Simulation summary

[r2SCAN+rVV10] SrMg2As2 in P-3m1: shear modulus = 41 GPa, Young's modulus = 97 GPa
[r2SCAN+D4] vulcanite CuTe in Pmmn, no. 59: density = 6.95 g/cm³, energy above competing phases = 9 meV/atom, states at Fermi level = 0.36 per eV per atom [experimental value: density 7.09 g/cm³ (orthorhombic, 298 K)]
[HSE06] NiCu8Ge3 in P63, no. 173: calculated band gap = 0.00 eV
[r2SCAN+rVV10] spinel ZnGa2O4 in Fd-3m: electron effective mass = 0.27 m_e
[r2SCAN+U+rVV10] Mn13Ge2I24(001) slab in P-1, no. 2: surface energy = 0.10 J/m2
[r2SCAN] MgHf4N5 in I4/m: density = 11.84 g/cm³, energy above competing phases = 17 meV/atom, cohesive energy = 6.94 eV/atom, states at Fermi level = 0.19 per eV per atom
[r2SCAN] CdSiN2 in Pna21, no. 33: calculated band gap = 1.99 eV
[r2SCAN] Pt2Ga in Pnma, no. 62: volume = 14.9 Å³/atom [experimental value: Pt2Ga (Pmma): volume 14.74 Å³/atom (diffraction)]
[r2SCAN] KBa2Au4 in I-42d, no. 122: shear modulus = 5 GPa, Young's modulus = 15 GPa
[B3LYP] Au17Al18S36Br in P-6m2, no. 187: volume = 20.4 Å³/atom
[HSE06] BiScO4 in P2/c, no. 13: calculated band gap = 2.58 eV
[r2SCAN+D4] GeSe in Cmcm, no. 63: barrier to sliding = 5.41 meV/Å²
[r2SCAN] RuTeS in Pbca, no. 61: magnetic moment = 0.00 μB/atom
[r2SCAN] NaTh2(AsO4)3 in Cc, no. 9: magnetic moment = 0.00 μB/atom
[r2SCAN] Sr10(O2)(PO4)6 in P-3, no. 147: magnetic moment = 0.00 μB/atom
[r2SCAN] LiLu2I3 in I4/mmm, no. 139: magnetic moment = 0.00 μB/atom